First-principles data

At the DFT (r2SCAN) level, X2-Lu2SiO5 (C2/c) shows a volume of 12.8 Å³ per atom. Experimentally, it has a volume of 12.86 Å³/atom (293 K, diffraction). According to DFT (r2SCAN), YPdSn (P-62m) has a volume of 21.7 Å³ per atom. At the hybrid DFT (HSE06) level, KPd2S3 (R-3m) shows a volume of 23.1 Å³ per atom. According to DFT (r2SCAN), Bi2TaO5F (Pc) has a volume of 13.6 Å³ per atom. At the r²SCAN+rVV10 level, CrVWO6 (P42nm) shows a volume of 10.3 Å³ per atom. According to r²SCAN+rVV10, Ba2SrAg3Sb3 (P6322) has a volume of 30.2 Å³ per atom. At the DFT (r2SCAN) level, Fe5CoGa2 (P4/mmm) shows a volume of 12.1 Å³ per atom. According to r²SCAN+U, Cs2CrO3 (C2/m) has a volume of 22.1 Å³ per atom. At the r²SCAN+rVV10 level, RbRhPb3 (P63/mmc) shows a volume of 29.0 Å³ per atom. At the DFT-PBEsol level, CaTc2Si2 (I4/mmm) shows a volume of 16.9 Å³ per atom. At the DFT (r2SCAN) level, YNi3Si2 (P6/mmm) shows a volume of 13.7 Å³ per atom. At the hybrid DFT (HSE06) level, Lu4Ag3F15 (P-6) shows a volume of 12.8 Å³ per atom. According to DFT (r2SCAN), yttrium trifluoride (YF3) (P63/mmc) has a volume of 11.5 Å³ per atom. In experiments on YF3 (Pnma), the volume is 11.96 Å³/atom (diffraction). According to DFT (r2SCAN), Ba2YReO6 (Fm-3m) has a volume of 14.7 Å³ per atom. In experiments on Ba2YReO6 (P21/c), the volume is 14.68 Å³/atom (diffraction). At the DFT (r2SCAN) level, BaMgNH (P4/nmm) shows a volume of 16.6 Å³ per atom. At the DFT-PBE level, TlScTe2 (R-3m) shows a volume of 32.1 Å³ per atom. According to DFT (r2SCAN), Ba2NiCoO6 (R-3m) has a volume of 12.6 Å³ per atom. At the DFT-PBE level, Ti2Mo2AlC3 MAX phase shows a volume of 11.7 Å³ per atom. At the r²SCAN+rVV10 level, Ba2OBr2 (Ibam) shows a volume of 30.9 Å³ per atom. At the DFT (r2SCAN) level, BiBO3 (P6322) shows a volume of 13.1 Å³ per atom. When BiBO3 (P21/c) is measured, the volume is 13.07 Å³/atom (diffraction). At the DFT-PBE level, BaBi2F8 (P1) shows a volume of 16.0 Å³ per atom. At the r²SCAN+rVV10 level, PaO2Cl (P-3m1) shows a volume of 17.7 Å³ per atom. According to DFT (r2SCAN), K5ScO2F4 (P-3m1) has a volume of 16.2 Å³ per atom. At the r²SCAN+rVV10 level, phosphorus oxynitride (PON) (Pca21) shows a volume of 11.6 Å³ per atom.